Simulation summary

Formula	Space group	System	Theory	Remark	Result	measured
LaTe3 (lanthanum tritelluride)	Cmcm, orthorhombic	-	PBE+D3(BJ)	-	a 4.382 Å; unit cell dimension b 26.01 Å; c-axis lattice parameter 4.371 Å; crystal density 6.957 g/cm3; average nearest-neighbor distance ⟨dNN⟩ 3.162 Å; minimum first-shell distance around Te 3.094 Å	a = 4.405, c = 4.42 Å (on the paper's own axes), density 6.88 g/cm³ (orthorhombic (pseudotetragonal))
Mo3S8Ta	P-6m2, hexagonal	-	PBE+D3(BJ)	-	a 3.189 Å; c-axis lattice parameter 24.02 Å; crystal density 5.694 g/cm3; average nearest-neighbor distance ⟨dNN⟩ 2.417 Å; minimum first-shell distance around Mo 2.407 Å; d_max from Mo to its first coordination shell 2.408 Å	-
Ga8SSe7	P3m1, trigonal	biaxially strained by -3.6% in the (0001) plane	PBE+D3(BJ)	-	a 3.616 Å; c-axis lattice parameter 32.24 Å; crystal density 5.197 g/cm3; average nearest-neighbor distance ⟨dNN⟩ 2.423 Å; minimum first-shell distance around Ga 2.350 Å; d_max from Ga to its first coordination shell 2.441 Å	-
hexagonal close-packed sodium	-	-	GGA-PBE	-	a 3.710 Å; c-axis lattice parameter 6.230 Å; crystal density 1.028 g/cm3; average nearest-neighbor distance ⟨dNN⟩ 3.710 Å	a = 3.767, c = 6.154 Å (α, hP2, below 36 K), density 1.009 g/cm³ (hcp, 5 K, X-ray)
KLiNb2O6	R3, rhombohedral	biaxially strained by -3% in the (0001) plane	GGA-PBE	-	a 5.196 Å; c-axis lattice parameter 19.23 Å; crystal density 3.633 g/cm3; average nearest-neighbor distance ⟨dNN⟩ 1.966 Å; minimum first-shell distance around K 2.693 Å; d_max from K to its first coordination shell 2.829 Å	-
BrIn2P	Pmn21, orthorhombic	+1.5% strain applied along the [100] axis	PBE+D3(BJ)	-	a 3.915 Å; unit cell dimension b 11.19 Å; c-axis lattice parameter 5.433 Å; crystal density 4.752 g/cm3; average nearest-neighbor distance ⟨dNN⟩ 2.668 Å; minimum first-shell distance around Br 2.767 Å	-
2H-barium manganite	P63/mmc, hexagonal	at p = 4.5 GPa	GGA-PBEsol	not the ground state	a 5.579 Å; c-axis lattice parameter 4.794 Å; crystal density 6.175 g/cm3; average nearest-neighbor distance ⟨dNN⟩ 2.072 Å; minimum first-shell distance around Ba 2.793 Å; d_max from Ba to its first coordination shell 2.972 Å	BaMnO3 (P63/mmc) at ambient pressure: a = 5.7, c = 4.816 Å (295 K, powder X-ray diffraction); BaMnO3 (β, hexagonal, P63/mmc) at ambient pressure: density 6.07 g/cm³ (pycnometry)
C4NbTa3	C2/m, monoclinic	+0.5% strain applied along the [001] axis	r²SCAN	-	a 10.48 Å; unit cell dimension b 3.158 Å; c-axis lattice parameter 5.505 Å; crystal density 12.67 g/cm3; average nearest-neighbor distance ⟨dNN⟩ 2.232 Å; minimum first-shell distance around Nb 2.251 Å	-
Al2In2N3Sb	P3m1, trigonal	biaxially strained by -2% in the (0001) plane	r²SCAN+D3(BJ)	-	a 3.147 Å; c-axis lattice parameter 14.75 Å; crystal density 5.873 g/cm3; average nearest-neighbor distance ⟨dNN⟩ 2.058 Å; minimum first-shell distance around In 2.052 Å; d_max from In to its first coordination shell 2.228 Å	-
CaHF (calcium hydride fluoride)	F-43m, cubic	-	GGA-PBEsol	-	a 5.398 Å; crystal density 2.538 g/cm3; average nearest-neighbor distance ⟨dNN⟩ 2.337 Å	-
Ge7S2Se5	C2/m, monoclinic	-	GGA-PBEsol	-	a 16.93 Å; unit cell dimension b 3.887 Å; c-axis lattice parameter 9.516 Å; crystal density 5.535 g/cm3; average nearest-neighbor distance ⟨dNN⟩ 2.713 Å; conventional-cell β 112.0 deg	-
LiMnS2	R-3m, rhombohedral	-	GGA-PBE	not the ground state	a 3.529 Å; c-axis lattice parameter 18.09 Å; crystal density 3.217 g/cm3; average nearest-neighbor distance ⟨dNN⟩ 2.497 Å; minimum first-shell distance around Mn 2.456 Å; d_max from Mn to its first coordination shell 2.456 Å	-
Ga4TeSeS2	P3m1	-1.6% biaxial strain in the (0001) plane	PBE+D3(BJ)	-	a 3.714 Å; c-axis lattice parameter 15.97 Å; crystal density 4.782 g/cm3; average nearest-neighbor distance ⟨dNN⟩ 2.437 Å; minimum first-shell distance around Se 2.467 Å; d_max from Se to its first coordination shell 2.467 Å	-
Ho2In2Mn15	R-3m, rhombohedral	-	GGA-PBE	-	a 8.874 Å; c-axis lattice parameter 11.88 Å	-
Mo3S8W	Pmm2, orthorhombic	biaxially strained by -1.2% in the (010) plane	PBE+D3(BJ)	-	a 3.111 Å; unit cell dimension b 12.14 Å; c-axis lattice parameter 5.390 Å; crystal density 5.942 g/cm3; average nearest-neighbor distance ⟨dNN⟩ 2.392 Å; minimum first-shell distance around W 2.392 Å	-
CHf3N3V	I4mm, tetragonal	biaxially strained by -0.5% in the (001) plane	GGA-PBE	doubtful	a 4.465 Å; c-axis lattice parameter 9.018 Å; crystal density 11.83 g/cm3; average nearest-neighbor distance ⟨dNN⟩ 2.189 Å; minimum first-shell distance around V 2.076 Å; d_max from V to its first coordination shell 2.456 Å	-
Co9EuMg2	P63/mmc, hexagonal	-	PBE+U	-	a 4.941 Å; c-axis lattice parameter 15.67 Å	-
TiSiO4 (titanium orthosilicate)	C2, monoclinic	at p = 4 GPa	GGA-PBEsol	-	a 4.758 Å; unit cell dimension b 9.180 Å; c-axis lattice parameter 8.084 Å; crystal density 2.636 g/cm3; average nearest-neighbor distance ⟨dNN⟩ 1.663 Å; average Ti-site bond length (4 nearest neighbors) 1.798 Å	-
Al6Cu2IrMn3	P2/m, monoclinic	at p = 4.5 GPa	GGA-PBE	-	a 7.064 Å; unit cell dimension b 2.839 Å; c-axis lattice parameter 8.405 Å; crystal density 6.933 g/cm3; average nearest-neighbor distance ⟨dNN⟩ 2.558 Å; average Ir-site bond length (12 nearest neighbors) 2.670 Å	-
AlLa2O6Sc	P4/mmm, tetragonal	at p = 6 GPa	GGA-PBE	-	a 3.930 Å; c-axis lattice parameter 7.725 Å; crystal density 6.203 g/cm3; average nearest-neighbor distance ⟨dNN⟩ 2.068 Å; minimum first-shell distance around Al 1.810 Å; d_max from Al to its first coordination shell 1.965 Å	-
CdMg2O4Zn	Pm, monoclinic	-	GGA-PBEsol	-	a 5.320 Å; unit cell dimension b 3.329 Å; c-axis lattice parameter 5.816 Å; crystal density 4.682 g/cm3; average nearest-neighbor distance ⟨dNN⟩ 1.990 Å; conventional-cell β 90.42 deg	-
As3In4P	I-42m, tetragonal	-	r²SCAN	-	a 6.058 Å; c-axis lattice parameter 12.11 Å; crystal density 5.343 g/cm3; average nearest-neighbor distance ⟨dNN⟩ 2.597 Å	-
B31 nickel monosilicide	-	-	r²SCAN	-	a 5.143 Å; unit cell dimension b 3.309 Å; c-axis lattice parameter 5.593 Å; crystal density 6.055 g/cm3; average nearest-neighbor distance ⟨dNN⟩ 2.265 Å; minimum first-shell distance around Ni 2.265 Å	a = 5.178, b = 3.331 Å (orthorhombic Pnma, Pnma setting, powder XRD, on the paper's own axes), density 5.86 g/cm³ (B31 (MnP type))
Co2Ni2Sr3Zr3	Cm, monoclinic	biaxially strained by +1% in the (100) plane	GGA-PBEsol	-	a 14.25 Å; unit cell dimension b 3.638 Å; c-axis lattice parameter 10.02 Å; crystal density 5.538 g/cm3; average nearest-neighbor distance ⟨dNN⟩ 2.580 Å; minimum first-shell distance around Sr 2.931 Å	-